Calculated properties

- KAuTe (space group #194): HSEsol cell volume per atom 30.6 Å³/atom; vs lab value: volume = 30.36 Å³/atom (diffraction)
- TlInBr2 (space group R-3m): r²SCAN+rVV10 ρ 5.59 g cm⁻³, energy above the convex hull of competing phases 55 meV atom⁻¹, energy of cohesion 2.78 eV/atom
- LiVCl₂F₄ (space group #139): r²SCAN+rVV10 cell volume per atom 16.9 Å³/atom
- Co₂RhSn₂ (space group #26): r²SCAN largest atomic magnetic moment 1.61 μ_B, magnetization 0.00 T, abs(P(EF)) 0.0 %, ferromagnetic stabilization energy relative to the lowest competing magnetic order -42 meV per magnetic atom